At the GGA-PBE level, ordered Al0.5In1.5O3 [R-3] (R3-ordered, unlike-pair fraction 12%) (remark: doubtful: it includes the strain energy of another functional's geometry) shows a formation energy of -1.82 eV/atom.

According to rev-vdW-DF2, HfWN2 [P-6m2] has a density of states within about 0.2 eV of the Fermi level of 0.395 states/eV per atom and a mean Fermi velocity of 6.342 10⁵ m/s.

According to PET-OMat-S (machine-learned potential), a 2D slab of PtS2 (platinum disulfide) has a lowest optical phonon at the zone centre (negative if imaginary) of 286.5 cm⁻¹.

At the GGA-PBE level, ordered Y2Ga0.5Al0.5Sb3 [Pm] shows a formation energy of -0.56 eV/atom.

According to DFT-LDA, MoSTe [Cm] (uniaxial strain ε = +3% along [001]) has a computed band gap of 0.44 eV.

According to r²SCAN, a sheet of SnGeBi4Te8 has an electron effective mass of 0.11 m_e.

According to GGA-PBE, ErCoAl [Amm2] has a formation energy of -0.40 eV/atom.

According to GGA-PBEsol, Co4NiRuCu2 [P2/m] has a density of 9.776 g/cm³, a mean distance to the nearest neighbour of 2.477 Å, a lattice constant a of 4.351 Å, a lattice constant b of 2.487 Å, a lattice constant c of 8.332 Å and a β of the conventional cell of 100.1 °.

According to GGA-PBE, BiVO4 (bismuth vanadate) [P2/m] has a shear modulus (Hill average) of 49.64 GPa, a Young's modulus (Hill average) of 133.9 GPa, a Poisson's ratio (Hill average) of 0.348, a longitudinal speed of sound in a polycrystal of 5.631 km/s, a transverse speed of sound in a polycrystal of 2.716 km/s and an elastic Debye temperature of 383.4 K.

At the non-SCC DFTB (tight binding) level, orthorhombic tridymite (SiO2) [C2221] (-0.75% biaxial strain in the (001) plane) shows a volume of 13.7 Å³/atom. Measurements on unstrained SiO2 (C2221) find a volume of 15.08 Å³/atom (diffraction).

According to MEAM (force field), Pt [Fm-3m] (at 12 GPa) has a volume of 14.5 Å³/atom. In experiments on Pt (Fm-3m) at ambient pressure, the volume is 15.08 Å³/atom (diffraction).

According to MS2, VWS4 [P-6m2] has a magnetic moment of 0.15 μB/atom.

According to GGA-PBE, Nb2CSi [R-3m] (at 10 GPa) has a volume of 13.6 Å³/atom.

At the r²SCAN level, CuAuBr2 [R-3m] shows a formation energy of -0.09 eV/atom.

According to PW91, CaF2-type cobalt disilicide has a lowest optical phonon at the zone centre (negative if imaginary) of 320.2 cm⁻¹.

At the GGA-PBE level, TiCoAl2 [I4/mmm] shows a density of states within about 0.2 eV of the Fermi level of 0.770 states/eV per atom, a mean Fermi velocity of 2.020 10⁵ m/s, a spin polarisation near the Fermi level of 67.31 % and a largest spin moment on one atom of 0.653 μB.

At the PET-OMat-S (machine-learned potential) level, Zr2PbSi [Pmn2_1] shows a volume of 21.6 Å³/atom.

At the PBE+U level, Zn4InMnO7 [P6_3/mmc] shows a largest spin moment on one atom of 3.920 μB.

At the GGA-PBEsol level, TiFePb [P-62m] (at p = 2 GPa) shows a lattice constant a of 7.273 Å, a lattice constant c of 3.295 Å, a density of 10.26 g/cm³, a mean distance to the nearest neighbour of 2.681 Å and a mean distance from the Fe site to its 12 nearest neighbours of 2.915 Å.

According to GGA-PBEsol, BaMgS2 [R-3m] has a formation energy of -1.66 eV/atom.

At the HSE06@PBE level, BiF3 (bismuth trifluoride) [Fm-3m] shows a computed smallest direct gap of 6.060 eV.

According to PET-OMat-S (machine-learned potential), Rh4SnAs [R-3m] has a formation energy of -0.28 eV/atom.

At the PET-OMAD-S (machine-learned potential) level, Hf4AlC3 [P6_3/mmc] shows a formation energy of -0.88 eV/atom.

According to GGA-PBE, YbSnWO6 [P4mm] (remark: doubtful: it includes the strain energy of another functional's geometry) has a formation energy of -2.14 eV/atom.

According to GGA-PBEsol, ordered Ba0.5Sr0.5TiO3 [R3m] (biaxial ε∥ = -2%, (0001) plane) (remark: doubtful) has a static dielectric constant of 177.5. In the lab, unstrained Ba0.5Sr0.5TiO3 (alloy, Pm-3m) shows a static permittivity of 1077 (RLC bridge at 1 kHz).

According to HSE03, ordered ZnS0.5Se0.25Te0.25 [P1] has a computed band gap of 1.71 eV.

According to MACE-MPA-0+D3(BJ) (machine-learned potential), InS [P63/mmc] (on the lattice of InSe) has a bulk modulus of 9 GPa.

According to PET-MAD-S 1.6 (machine-learned potential), InAlGaAs3 [Cm] has a volume of 24.7 Å³/atom.

At the PET-OMat-S (machine-learned potential) level, LiNiOS [R3m] (at p = 8 GPa) (remark: doubtful: it relaxed to a cell whose proportions differ from the given one's by over 8%) shows a volume of 10.9 Å³/atom.

According to r²SCAN, Ru9Rh [P-6m2] (biaxial ε∥ = +2.4%, (0001) plane) has a volume of 14.0 Å³/atom.

At the SevenNet-0 (machine-learned potential) level, Zr2TaNbN4 [Pmm2] shows a lowest optical phonon at the zone centre (negative if imaginary) of 59.76 cm⁻¹.

According to GGA-PBEsol, NiAg [Cmmm] has a lattice constant a of 2.806 Å, a lattice constant b of 4.452 Å, a lattice constant c of 4.378 Å, a density of 10.11 g/cm³, a mean distance to the nearest neighbour of 2.600 Å and a shortest distance from Ag to another atom of 2.600 Å.